Calculated properties

At the r2SCAN+rVV10, for the best-conducting or the mean polarisation level, Sc3Zr2Sb3 [P63/mcm] (remark: above a zero of ε1 at 0.94 eV that is too damped to count) shows a lowest plasmon energy (best-conducting or mean polarization) of 16.41 eV.

According to r²SCAN, CaSb3O6 [R-3] has a formation energy per atom of -1.65 eV atom⁻¹.

In the lab, SnSe2 (P-3m1) shows a smallest direct gap of 1.62 eV (optical measurement) and a band gap of 1.02 eV. At the HSE06 level, stannic selenide [Fd-3m] shows a calculated min. direct gap of 1.22 eV and a bandgap calculated with spin–orbit coupling (SOC) of 1.01 eV.

At the HSE06 level, Mg2CdZn2Te5 [C2] shows a calculated electronic band gap of 2.52 eV.

At the PBEsol level, CrRu3 [P63/mmc] shows a ρ_calc of 11.47 g/cm3, an energy relative to competing phases of 14 meV per atom and a D(EF) of 1.06 per eV per atom.

According to derived from AMSET without the carriers' screening of phonons (r2SCAN's bands fitted to HSE06's, with spin-orbit coupling), and from the phonons' Boltzmann equation (r2SCAN+rVV10), Si2BP [I-42d] has a ZT_max (p-type, T = 900 K, κph scaled from 300 K) of 0.144.

Experimentally, MnSi (P213) has a bulk modulus of 164 GPa. At the r2SCAN+rVV10 level, B20 manganese silicide [P213] shows a bulk modulus K of 194 GPa.

According to r²SCAN, Fe2Sc2Te5 [Cmc21] has an atomic volume of 24.4 Å³/atom.

At the HSE06 level, tetragonal spinel cupric chromite shows a mean free path above which phonons carry half of the heat at 300 K (Boltzmann transport, HSE06) of 17.6 nm and a HSE06-BTE ratio of four-phonon to total scattering for heat-conducting modes at T = 300 K of 7.0 %.

At the r²SCAN level, the Ni2MnGa(114) surface [I4/mmm] shows a work function of 4.40 eV.

At the r2SCAN+rVV10 level, Sr6Y2Al4O15 [C2] shows a total magnetic moment per atom of 0.00 μB per atom.

At the r²SCAN level, the (100) surface of sodium heptafluoroniobate(V) [C2/c] shows a surface energy of 0.30 J m⁻².

According to r2SCAN+rVV10, BiSb3Te3 [R-3m] has a bulk modulus K of 34 GPa.

According to r²SCAN, the cuspidine-type Gd4Ga2O9(20-1) surface has a surface energy of 1.15 J m⁻².

At the r²SCAN level, the Rb2Zn3O4(20-1) surface [C2/c] shows a surface energy of 0.59 J m⁻².

At the Boltzmann transport at a constant relaxation time (r2SCAN's bands fitted to HSE06's, with spin-orbit coupling) level, Bi2Sb2Te3Se3 [R3m] (temperature: 600, bands: hse06, doping: 19) shows a p-type Seebeck coefficient S (10¹⁹ cm⁻³, 600 K, CRTA) of 268 uV/K, a transport effective mass at a hole density of 10¹⁹ cm⁻³ and 600 K of 0.21 m_0, a Nv*K* (p-type, 10¹⁹ cm⁻³, 600 K) of 8.5, a p-type PF_max (600 K, τ = 10 fs) of 39.1 μW/(cm K²), a p-type PF_max (best axis, 600 K, τ = 10 fs) of 44.8 μW/(cm K²) and a p-type PF_best/PF_worst at 600 K and the optimal doping for the best axis of 1.6.

At the r²SCAN level, Na2MnCo2 [Immm] shows a total magnetic moment per atom of 0.00 μB per atom.

At the Boltzmann equation in r2SCAN level, Ba2GaGeP [P21/m] shows a coherence fraction κC/(κP + κC) at 300 K from r2SCAN BTE calculations of 4.20 %, a highest-to-lowest directional ratio of lattice thermal conductivity κl at 300 K obtained by solving the BTE with r2SCAN force constants of 3.01, a smallest principal value of the lattice thermal conductivity tensor at 300 K from the Boltzmann transport equation with r²SCAN of 1.12 W/m·K, a mean phonon Γ/ω at 300 K (r2SCAN BTE) of 1.67 % and a BTE-calculated mean phonon thermal conductivity κph at 300 K using the r²SCAN functional of 1.96 W/m·K.

According to phonons alone in r2SCAN, at 300 K, anti-NiAs-type rhodium monoboride has an electron λ_mfp (300 K, r2SCAN, any SOC correction applied) of 26.2 nm and a resistivity due to phonon scattering at 300 K, calculated with the r2SCAN functional and any correction for spin-orbit interaction of 7.43 uOhm cm.

According to r2SCAN's bands fitted to HSE06's (with spin-orbit coupling), Cu2ZnSiTe2Se2 [C2] (temperature: 600, bands: hse06, carriers: electrons, doping: 19) has a HSE06+SOC band gap of the bands used of 1.36 eV.

According to PBEsol, Zr4CuO2 [Cmcm] has a formation energy per atom of -1.66 eV atom⁻¹.

At the perturbation theory (r2SCAN) level, PtSnTe [P213] shows a high-frequency dielectric constant ε∞ used in the AMSET calculation of 28.8.

At the r²SCAN level, MgTiN2 [R-3m] shows a ρ_calc of 4.26 g/cm3, an energy relative to competing phases of -119 meV per atom and an E_coh of 5.56 eV atom⁻¹.

According to r²SCAN, the Hf3Si2(211) surface [P4/mbm] has a surface energy of 2.11 J m⁻².